First-principles data

At the r2SCAN level, InMn2PPd4 (R-3m, no. 166) shows a net magnetic moment μ of 1.12 μ_B/atom.
At the MN12-SX level, Na6CrFeSi2C2O14 (Pm) (+2.25% shear strain between [010] and [100]) (remark: not the ground state) shows a net magnetic moment μ of 0.31 μ_B/atom.
At the r2SCAN level, AlCoRuTa (Pmmm, no. 47) shows a net magnetic moment μ of 0.25 μ_B/atom.
According to r2SCAN, Co3CuPt3 (Cm, no. 8) (+6.75% shear strain between [001] and [010]) has a net magnetic moment μ of 0.98 μ_B/atom.
Experiment gives unstrained Fe2MnSi (L2_1, Fm-3m) a saturation moment per atom of 0.6 μB (5 K, bulk, prepared at 900 C). According to MS-B86bl, Heusler Fe2MnSi (+3% biaxial strain in the (001) plane, other dimensions held) has a net magnetic moment μ of 0.75 μ_B/atom.
According to PBEsol, AgGdGe (P63/mmc, no. 194) has a net magnetic moment μ of 2.35 μ_B/atom.
At the r2SCAN level, AlFe6Ge (P-6m2, no. 187) (spins ferromagnetic) shows a net magnetic moment μ of 1.89 μ_B/atom.
At the PBEsol level, FeCo3Pd3 (Cm) shows a net magnetic moment μ of 1.30 μ_B/atom.
According to WC, AlFe7 (I4/mmm, no. 139) has a net magnetic moment μ of 1.88 μ_B/atom.
As measured, AlCo2Mn (Fm-3m) has a saturation moment per atom of 1.002 μB (polycrystal, 4.2 K, magnetisation at 70 kOe). At the PBEsol+SOC level, AlCo2Mn (Fm-3m, no. 225) shows a net magnetic moment μ of 1.00 μ_B/atom.
Experiment gives B2Mn (P6/mmm) a saturation moment per atom of 0.19 μB (per Mn atom, corrected for Mn3B4 impurity). According to WC, AlB2-type B2Mn (remark: not the ground state) has a net magnetic moment μ of 0.65 μ_B/atom.
At the HSEsol level, Co3Fe8MnPd4 (P4mm, no. 99) shows a net magnetic moment μ of 2.21 μ_B/atom.
According to HISS, FeNiPt2 (P4/mmm, no. 123) (-1.5% biaxial strain in the (001) plane) has a net magnetic moment μ of 1.41 μ_B/atom.
At the PBEsol+SOC level, LuMnOTe2 (C2/m, no. 12) shows a net magnetic moment μ of 0.78 μ_B/atom.
At the PBEsol level, Cs2MnF2Br4 (I4/mmm) shows a net magnetic moment μ of 0.33 μ_B/atom.
At the revTPSS level, CoCuNi (P4/nmm, no. 129) shows a net magnetic moment μ of 0.73 μ_B/atom.